DFT results

[DFT-r2SCAN] MgZnLa2Sn2 (space group Immm): length of lattice vector a = 4.518 Å, lattice constant b = 4.542 Å, lattice parameter c = 16.17 Å, crystal density = 6.054 g/cm³, nearest-neighbor distance averaged over all atoms = 3.125 Å
[DFT-r2SCAN] alpha-Zn2V2O7 (space group C2/c), at 3 GPa: length of lattice vector a = 7.113 Å, lattice constant b = 8.241 Å, lattice parameter c = 10.08 Å, crystal density = 4.167 g/cm³, nearest-neighbor distance averaged over all atoms = 1.740 Å, shortest center-to-vertex distance in the V coordination polyhedron = 1.669 Å; vs observed: Zn2V2O7 (alpha, monoclinic, C2/c): a = 7.428, b = 8.329, c = 10.089 Å (300 K, powder XRD, on the paper's own axes)
[DFT-r2SCAN] Ni6Au2Sn4BiSb (space group P1): length of lattice vector a = 6.359 Å, lattice constant b = 6.665 Å, lattice parameter c = 6.674 Å, crystal density = 10.43 g/cm³, nearest-neighbor distance averaged over all atoms = 2.579 Å
[DFT-PBEsol] Ni5Cu2Sn (space group I4/mmm): length of lattice vector a = 3.690 Å, lattice parameter c = 13.64 Å, crystal density = 9.643 g/cm³, nearest-neighbor distance averaged over all atoms = 2.477 Å
[r2SCAN+rVV10] TiMo2S2Se4 (space group P3m1), at 0.5 GPa: length of lattice vector a = 3.349 Å, lattice parameter c = 18.30 Å, crystal density = 5.793 g/cm³, nearest-neighbor distance averaged over all atoms = 2.483 Å, mean bond length between the Mo site and its 6 nearest neighbours = 2.519 Å
[DFT-PBEsol] CoFe7B4 (space group Amm2), pressure: 6 GPa: length of lattice vector a = 6.979 Å, lattice constant b = 4.114 Å, lattice parameter c = 7.011 Å, crystal density = 8.135 g/cm³, nearest-neighbor distance averaged over all atoms = 2.088 Å, shortest center-to-vertex distance in the Fe coordination polyhedron = 2.111 Å
[DFT-HSE06] KVCl6 (space group F-43m), uniaxial strain ε = -1% along [111]: length of lattice vector a = 9.873 Å, crystal density = 2.090 g/cm³, nearest-neighbor distance averaged over all atoms = 2.400 Å, shortest center-to-vertex distance in the K coordination polyhedron = 3.483 Å, d_max from K to its first coordination shell = 3.512 Å, average Poisson strain = 0.355 %
[DFT-HSE06] RbSrCl3 (space group P4/mbm): length of lattice vector a = 7.778 Å, lattice parameter c = 5.724 Å, crystal density = 2.680 g/cm³, nearest-neighbor distance averaged over all atoms = 2.983 Å